Simulation summary

SiO₂ (Ibam) by HISS -> calculated smallest direct gap 8.911 eV; vs observed: SiO2 (P42/mnm): optical gap 8.75 eV (single crystal, 290 K, optical absorption threshold)
MgSe (R3m), +3% uniaxial strain along [1-100], other dimensions held by DFT (PBEsol) -> calculated smallest direct gap 2.336 eV; vs observed: unstrained MgSe (zinc blende, F-43m): band gap 4.05 eV (300 K)
HfCdAu₂Se₂Te₂ (Fmm2), with the lattice vectors of Ag₂CdHfSe₂Te₂ by HSE06 hybrid DFT -> calculated smallest direct gap 1.336 eV
geikielite (MgTiO3) (R-3), -4.5% uniaxial strain along [0001], other dimensions held by HSE06 hybrid DFT -> calculated smallest direct gap 5.342 eV; vs observed: unstrained MgTiO3 (R-3): band gap 3.7 eV (298 K)